Calculated properties

- Ag8In8Te7Se8Cl (C2): HSEsol calculated E_g 0.00 eV
- BaS2 (barium disulfide) (I4/mcm): an optimally tuned hybrid with spin-orbit coupling calculated E_g 3.02 eV [experiment: BaS2 (C2/c): band gap 2.7 eV (film, 295 K, optical transmission)]
- Tl2Cu2S3 (Pnma): HSE calculated E_g 0.85 eV
- HgS2 (Pbca), NM calculation: HSE calculated E_g 1.81 eV
- AuGaLi (P63/mmc): r²SCAN calculated E_g 0.00 eV
- Bi2MgO6Sn (P21/c): r²SCAN+rVV10 calculated E_g 3.34 eV
- Ca4N2HI (R-3m): HSE calculated E_g 3.05 eV
- RbBaPO4 (rubidium barium orthophosphate) (Pnma): r²SCAN calculated E_g 5.98 eV
- Cl9K2Nb3 (C2/m): HSE06 with spin-orbit coupling calculated E_g 1.52 eV
- B2C4Ca (Amm2): HSE calculated E_g 0.33 eV
- RaTiO3 (R3m): HSE calculated E_g 4.27 eV
- Ir7N16Tc (P1): HSE calculated E_g 0.86 eV
- Nd(OH)2Cl (neodymium dihydroxychloride) (P21/m): HSE (remark: 4f levels left out) calculated E_g 6.45 eV
- Ba3O7Ti2 (I4/mmm): r²SCAN calculated E_g 2.31 eV
- rock salt magnesium monoxide: HSE calculated E_g 6.61 eV [experiment: band gap 7.8 eV (direct)]
- Mg3V2O8 (magnesium orthovanadate) (C2/m): HSE calculated E_g 4.71 eV [experiment: Mg3V2O8 (Cmce): optical gap 3.85 eV (fundamental absorption boundary, optical absorption)]